Calculated properties

Crystal & Space group & Method & Remark & V/N [Å³ per atom] & lab value \\
\hline
Cd4SnSe2Te3 & C2, #5 & PET-OMAD-S (machine-learned potential) & - & 25.8 & - \\
Zr5Pt3 & P-4m2 & EAM (force field) & - & 20.6 & - \\
Sr2Cu2ZnO2S2 & I4/mmm, #139 & r2SCAN+D3(BJ)-ATM & - & 15.5 & - \\
ZrPtGa & P-62m, #189 & PBEsol & - & 17.2 & - \\
Sr2Ag3GaSn4 & P-4m2, #115 & r2SCAN & - & 25.3 & - \\
CaAu2GeS2Se2 & C2 & PBEsol & - & 24.1 & - \\
CaPb4Se5 & I4/m & r2SCAN & - & 29.0 & - \\
Y4N3 & R-3m, #166 & r2SCAN & - & 17.4 & - \\
V2CrPd & Ama2, #40 & r2SCAN & doubtful: the cells may be in different spin or electronic states, so their differences needn't come from the stated change & 13.8 & - \\
ordered PbS0.2Se0.8 & P-1, #2 & PET-OMAD-S (machine-learned potential) & - & 27.9 & - \\
Bi4Sb2SeTe8 & Cm, #8 & SevenNet-0+D3(BJ) (machine-learned potential) & - & 32.3 & - \\
Zn2In2S5 & R3m, #160 & PET-OMAD-S+D3(BJ) (machine-learned potential) & - & 20.9 & volume 22.00 Å³/atom (diffraction) \\
Sc2Ag2CrW3O16 & P-4m2, #115 & HSE06 & - & 13.6 & - \\
Zr3NiIrPdAl3 & P-6, #174 & PBEsol & - & 16.7 & - \\
PtGe2 & Fm-3m, #225 & r2SCAN & - & 18.1 & PtGe2 (Pnnm): volume 17.39 Å³/atom (diffraction) \\
MoPd2Ge3 & Pmc21 & PBEsol & - & 15.5 & - \\
Li2CdCoN2 & Cm, #8 & r2SCAN & doubtful: a missing or small moment may come from starting with too little spin, or none & 11.2 & - \\
Cs2Na2Tl2BiSb & Pm & PET-MAD-S 1.6 (machine-learned potential) & - & 40.0 & - \\
YPtPdIn & F-43m, #216 & PET-MAD-S 1.6 (machine-learned potential) & - & 19.3 & - \\
AgPt3AlGa & Pmc21, #26 & SevenNet-l3i5 (machine-learned potential) & - & 15.6 & - \\
RuInI6 & C2, #5 & rev-vdW-DF2 & - & 35.7 & - \\
Ba4LiCu2AgAs4 & Cm, #8 & HSE06 & - & 30.8 & - \\
HfGa2 & Cmmm, #65 & PBEsol & - & 17.1 & HfGa2 (I41/amd): volume 17.36 Å³/atom (diffraction) \\
hexagonal-diamond Ge & P63/mmc, #194 & PET-OMAD-S+D3(BJ) (machine-learned potential) & - & 22.2 & Ge (Fd-3m): volume 22.63 Å³/atom (diffraction) \\
Cd2Al3InO8 & R-3m, #166 & MACE-MPA-0 (machine-learned potential) & - & 11.6 & - \\
Pd2Se3 & Cmcm, #63 & rVV10 & - & 23.5 & - \\
Pd7CuAu & Cm & AM05 & - & 14.4 & - \\
Ti2Ta2Pt4Al3Cu5 & Fmm2, #42 & PBEsol & - & 14.3 & - \\
Ag3Al2GaS6 & P31m & TPSS & doubtful: this method may have relaxed the cell to another structure than the given one & 18.9 & - \\
Ta5RhPt4 & P4/mmm, #123 & PBEsol & - & 15.8 & - \\
Ta4NbFe & C2/m & r2SCAN & - & 16.8 & - \\
double perovskite Ba2DySbO6 & - & MS1 & - & 15.2 & volume 14.98 Å³/atom (diffraction) \\